Computed values

PBE run on rock-salt caesium iodide, ε_biax = -3% in the (001) plane finished: CBM effective mass = 0.33 m_e [experiment: unstrained CsI (CsCl type, Pm-3m): electron mass = 0.96 m_e (polaron mass)]
PET-OMAD-S (machine-learned potential) run on tiemannite (mercury(II) selenide), ε_biax = +3% in the (001) plane (remark: without LO-TO splitting) finished: ω_max(Γ) = 124 cm⁻¹ [experiment: unstrained HgSe (F-43m): highest zone-centre phonon = 133 cm⁻¹ (90 K, Raman scattering)]
PET-MAD-S 1.6 (machine-learned potential) run on HfWCSi (space group R3m, rhombohedral), ε_biax = +1.6% in the (0001) plane finished: mean atomic volume = 14.3 Å3/atom
PBE run on ScIn2GaN4 (space group Cmmm), +2.25% uniaxial strain along [001] finished: mean atomic volume = 12.1 Å3/atom
r2SCAN run on InGaSe2, sheet, +3.2% uniaxial strain along a shortest lattice vector (remark: doubtful) finished: IP = 6.07 eV
PBEsol run on TaIrCo2 (space group P4/mmm, tetragonal) finished: mean atomic volume = 12.7 Å3/atom
r2SCAN run on Ti2NbVO8 (space group Cmm2, orthorhombic), pressurized to 6 GPa finished: N(E) within ~0.4 eV of E_F = 0.313 states/eV per atom, degree of spin polarisation around E_F = 84.95 %, largest atomic spin magnetic moment = 1.551 μB
MACE-MPA-0 (machine-learned potential) run on Ta6WGe7 (space group C2/m, monoclinic) finished: lowest ω_opt(Γ) (< 0 if imaginary) = -56.77 cm⁻¹
r²SCAN+rVV10 run on Cd5ZnS5Se (space group P2, monoclinic) (remark: doubtful: it includes the strain energy of another functional's geometry) finished: heat of formation = -0.82 eV/atom
r2SCAN run on Cs2LiInCl6 (space group R-3m, rhombohedral), ε_biax = -0.8% in the (0001) plane finished: mean atomic volume = 27.8 Å3/atom [experiment: unstrained Cs2LiInCl6 (R-3m): volume = 28.02 Å³/atom (diffraction)]
PET-MAD-S 1.6 (machine-learned potential) run on Ga7Te10 (space group R32), at 2 GPa finished: mean atomic volume = 30.0 Å3/atom [experiment: Ga7Te10 (R32) at ambient pressure: volume = 31.10 Å³/atom (diffraction)]
PET-MAD-S 1.6 (machine-learned potential) run on ordered Sc0.8Al0.2N (space group R-3m, rhombohedral), ε_biax = -2.4% in the (0001) plane finished: ΔE vs. the undeformed cell = 20.75 meV atom⁻¹, average of the two in-plane principal stresses (tension taken as positive) = -13.54 GPa
PBEsol run on orthorhombic barium difluoride (space group Pnma, orthorhombic) finished: heat of formation = -3.84 eV/atom [experiment: BaF2 (Fm-3m): formation enthalpy = -1207.1 kJ/mol (298 K)]
PBE run on ZnGeTi2O6 (space group R3, rhombohedral) finished: ρ = 4.815 g/cm^3, mean distance to the closest neighbouring atom = 1.934 angstrom, unit-cell parameter a = 5.194 angstrom, average distance from the Zn site to its 6 nearest neighbors = 2.195 angstrom
PBE run on cubic scandium(III) nitride (remark: without LO-TO splitting) finished: ω_max(Γ) = 290 cm⁻¹ [experiment: ScN (Fm-3m): highest zone-centre phonon = 340.7 cm⁻¹ (film, spectroscopic ellipsometry)]
PBEsol run on In2PO5 (space group P-1), -1.5% biaxial strain in the (001) plane, other dimensions held finished: mean distance to the closest neighbouring atom = 1.763 angstrom, shortest O–X distance (X in the first shell) = 1.532 angstrom, longest O bond length in the first coordination shell = 2.253 angstrom
r2SCAN run on Cs2RbMnF5 (space group P4/mbm, tetragonal) finished: largest atomic spin magnetic moment = 4.520 μB
PBE run on Ba2HfPbO6 (space group P4/mmm), +4.5% uniaxial strain along [100] finished: ΔE vs. the undeformed cell = 18.33 meV atom⁻¹, longitudinal stress in uniaxial tension (+) or compression (−) = 8.007 GPa
vdW-DF-cx run on wurtzite InN (space group P63mc) finished: lowest ω_opt(Γ) (< 0 if imaginary) = 79.36 cm⁻¹
PBE run on BaPbSn2O6 (space group Amm2, orthorhombic), ε_biax = +1.6% in the (001) plane finished: computed minimum direct energy gap = 1.107 eV
PET-OMAD-S (machine-learned potential) run on zinc indium telluride (space group I-4, tetragonal), ε_biax = -0.5% in the (001) plane finished: ΔE vs. the undeformed cell = 0.198 meV atom⁻¹, average of the two in-plane principal stresses (tension taken as positive) = -0.210 GPa
PBE run on CuScW2O8 (space group P2, monoclinic) finished: heat of formation = -2.20 eV/atom
LDA run on indium trifluoride (space group R-3c, rhombohedral) finished: mean atomic volume = 13.3 Å3/atom [experiment: volume = 15.19 Å³/atom (diffraction)]
PET-OMat-S (machine-learned potential) run on Hf3Mo2Ga3 (space group P63/mcm, hexagonal) finished: incompressibility = 142 GPa